Within MS2, ErAu2 [#139] is found to have an a of 3.643 angstrom and a c-axis lattice parameter of 8.866 angstrom. Experimentally, it has a = 3.665, c = 8.932 Å (CaC2 type).

Within PBE+D3, thallium bismuth ditelluride [#166] is found to have a formation enthalpy of -0.3 eV/atom.

In2BP3O12 [#176] (r2SCAN-optimized structure) was studied in evGW0, where its computed band gap equals 7.9 eV.

Within mBJ, Ga2SnGeS6 [Fdd2] (on the r2SCAN+rVV10 structure) is found to have a computed band gap of 1.9 eV.

Within r²SCAN0, wurtzite cadmium(II) selenide (remark: without LO-TO splitting) is found to have a highest optical phonon frequency at Γ of 190 1/cm.

Within DFT (LDA), wurtz-stannite Li2CdGeS4 is found to have an a of 7.625 angstrom, a b lattice parameter of 6.697 angstrom and a c-axis lattice parameter of 6.281 angstrom. Experiment gives Li2CdGeS4 (Pmn21) a = 7.737, b = 6.85, c = 6.369 Å (single crystal, 295 K, single-crystal X-ray diffraction, on the paper's own axes).

Within AFQMC, Ca(OH)2 [P-3m1] (on the r2SCAN+rVV10 structure) (remark: in a supercell of 15 atoms, carried to the infinite crystal by the RPA) is found to have a volume per atom of 11 Å³/atom. Measurements on it find a volume of 11.04 Å³/atom (diffraction).

Within r²SCAN+D4, CeRhAs [Pnma] is found to have a computed minimum direct band gap of 0.13 eV.